Q: What does DFT-PBEsol give for white tin (Sn)?
A: The C44 is 22.07 GPa, the isotropic shear modulus μ (Hill approximation) is 14.42 GPa, the isotropic Young's modulus in the Voigt–Reuss–Hill (VRH) scheme is 39.91 GPa and the Poisson's ratio (Hill) is 0.384.
In experiments on it, the C44 is 21.93 GPa (white tin, single crystal, 288 K), the shear modulus is 18.4 GPa (tetragonal), the Young's modulus is 50 GPa (β) and the Poisson's ratio is 0.36.

Task: estimate the SevenNet-0+D3(BJ) (machine-learned potential) result for Sr2InTaO6 (P4/mmm).
Answer: C44 47.73 GPa, Poisson's ratio (Hill) 0.295, polycrystalline longitudinal elastic wave velocity vl 6.051 km s⁻¹, polycrystalline transverse sound velocity 3.265 km s⁻¹ and ΘD (elastic) 451.5 K

Q: What does SevenNet-l3i5 (machine-learned potential) give for MgO (P6₃mc) (constrained to the ZnO lattice)?
A: The C44 is 42.68 GPa, the Poisson's ratio (Hill) is 0.314, the polycrystalline longitudinal elastic wave velocity vl is 8.063 km s⁻¹, the polycrystalline transverse sound velocity is 4.196 km s⁻¹ and the ΘD (elastic) is 604.0 K.
As measured, unstrained MgO (Fm-3m) has a Poisson's ratio of 0.18 (295 K, Voigt-Reuss-Hill average of measured elastic constants) and a Debye temperature of 950 K (calorimetric, from low-temperature heat capacity). As measured, unstrained MgO (periclase, Fm-3m) has a transverse speed of sound of 6.041 km/s (298 K, isotropic average from single crystal, ultrasonic interferometry). As measured, unstrained MgO (rock salt, Fm-3m) has a longitudinal speed of sound of 9.71 km/s (polycrystal).

Q: What does SevenNet-0 (machine-learned potential) give for Al4P2AsSb (P-42m)?
A: The C44 is 38.92 GPa, the Poisson's ratio (Hill) is 0.317, the empirically predicted hardness HV is 4.715 GPa, the polycrystalline longitudinal elastic wave velocity vl is 5.969 km s⁻¹, the polycrystalline transverse sound velocity is 3.091 km s⁻¹ and the ΘD (elastic) is 360.8 K.

Task: estimate the DFT-PBEsol result for ScYAlN3 (P3m1).
Answer: C44 0.64 GPa

Q: What does MACE-MPA-0 (machine-learned potential) give for Ti₄In₂CO (P3̄m1)?
A: The C44 is 64.64 GPa, the Poisson's ratio (Hill) is 0.298, the polycrystalline longitudinal elastic wave velocity vl is 5.975 km s⁻¹, the polycrystalline transverse sound velocity is 3.208 km s⁻¹ and the ΘD (elastic) is 433.1 K.

Task: estimate the PET-OMat-S (machine-learned potential) result for infinite-layer CaFeO₂ (P4/mmm) (constrained to the CaCuO₂ lattice).
Answer: C44 37.67 GPa, Poisson's ratio (Hill) 0.266, polycrystalline longitudinal elastic wave velocity vl 6.760 km s⁻¹, polycrystalline transverse sound velocity 3.815 km s⁻¹ and ΘD (elastic) 551.7 K

Q: What does SevenNet-l3i5 (machine-learned potential) give for PbAl₂ZrO₆ (P3̄m1)?
A: The C44 is 78.14 GPa.